Calculated properties

Q: What does DFT-LDA give for monoclinic Zn4YMg8 [C2/m]?
A: The density of states within about 0.4 eV of the Fermi level is 0.347 states/eV per atom.

Task: estimate the r²SCAN+rVV10 result for Al substituting for Sn in SnGe2 [I41/amd] (1 in 10).
Answer: substitution energy 0.00 eV

Q: What does GGA-PBEsol give for SnGeSi8 [Cm]?
A: The formation energy is 0.05 eV/atom.

Task: estimate the DFT-LDA result for a neutral arsenic antisite on the aluminum site (As_Al) (site 4 of 4) in rhombohedral Al8PAs7 [R3] (64-atom supercell).
Answer: calculated widest gap near the Fermi level 0.515 eV and calculated gap between filled and empty levels 0.515 eV

Q: What does HSE give for the (11-20) face of hexagonal SnZnNb4C2 [P-6m2] (t_film = 6.3 Å) (remark: doubtful: it includes the strain energy of another functional's geometry)?
A: The surface energy is 2.29 J/m2.

Q: What does mBEEF give for trigonal MgBaO2 [P3121]?
A: The formation energy is -2.87 eV/atom.

Q: What does HSE give for orthorhombic BiMnSe2Br [Pnma] (remark: not the ground state)?
A: The largest spin moment on one atom is 4.641 μB.

Q: What does r²SCAN give for La6Sn3N2 [I4/mmm]?
A: The volume is 29.9 Å³/atom.

Q: What does DD-r²SCANH give for lithium at the tin position (Li_Sn) in 4H-stannic sulfide [P63mc] (substituted fraction x = 1/8)?
A: The calculated widest gap near the Fermi level is 0.675 eV, the net spin moment of the cell is 3 μB and the largest spin moment on one atom is 0.326 μB.
When undoped SnS2 (4-layer polytype, P63mc) is measured, the band gap is 2.22 eV (optical absorption).

Task: estimate the HISS result for B-ditantalum pentoxide.
Answer: calculated widest gap near the Fermi level 5.561 eV and calculated gap between filled and empty levels 5.561 eV
When Ta2O5 (phase not stated) is measured, the band gap is 4.0 eV (approximate).

Q: What does PET-OMat-S (machine-learned potential) give for the (1 0 0) face of monoclinic Zn6S5Se [C2] (t_film = 17.2 Å)?
A: The surface energy is 0.41 J/m2.

Task: estimate the SevenNet-0 (machine-learned potential) result for antimony at the germanium position (Sb_Ge) (next to 4 Ir and 2 Pt) in monoclinic PtIr3Ge4 [Pm] (substituted fraction x = 1/16).
Answer: substitution energy 0.29 eV